DFT results

* Ba₂Ni₃As₂P₂ (space group Ibam): GGA-PBE volume 20 Å³ per atom
* zirconium platinum germanide ZrPtGe₂ (space group Pmn2₁), +2.4% biaxial strain in the (010) plane: GGA-PBEsol volume 18 Å³ per atom
* boron nitride (space group Fmm2): GFN1-xTB (tight binding) volume 9 Å³ per atom [lab value: BN (F-43m): volume 5.91 Å³/atom (diffraction)]
* Ga2PAs (space group Pmn21), -1% biaxial strain in the (001) plane: MACE-MPA-0 (machine-learned potential) volume 22 Å³ per atom
* intermetallic Na₂CdPb (space group F4̄3m): r2SCAN+SOC volume 25 Å³ per atom [lab value: volume 25.22 Å³/atom (diffraction)]
* ScSi₂TaO₈ (space group I4̄m2): GGA-PBE volume 11 Å³ per atom
* intermetallic PdPt (space group Imma): DFT-LDA volume 14 Å³ per atom
* ordered NiGe₀.₂₅Si₀.₇₅ (space group P2₁): r2SCAN meta-GGA volume 12 Å³ per atom
* Ga3PAsSb (space group Cm): PET-OMat-S (machine-learned potential) volume 25 Å³ per atom
* intermetallic RuNiAl₂ (space group P4/mmm): GGA-PBEsol volume 13 Å³ per atom
* alpha-lithium nitride, +1% biaxial strain in the (0001) plane: SevenNet-l3i5+D3(BJ) (machine-learned potential) volume 11 Å³ per atom [lab value: unstrained Li3N (P6/mmm): volume 11.36 Å³/atom (diffraction)]
* strontium titanium hafnium oxide SrTi₂HfO₆ (space group R32), at 6 GPa: SevenNet-0 (machine-learned potential) volume 11 Å³ per atom
* lead strontium niobium oxide PbSrNb₂O₆ (space group P4/mmm), -1.2% biaxial strain in the (001) plane: GGA-PBE volume 13 Å³ per atom
* intermetallic WMo₂ (space group Fmmm), -2% uniaxial strain along [001]: GGA-PBEsol volume 15 Å³ per atom
* cubic perovskite NiAgF3 (space group Pm-3m): GGA-PBEsol (remark: doubtful) volume 12 Å³ per atom
* B₂NP (space group P6̄m2): PBE+D3(BJ) volume 12 Å³ per atom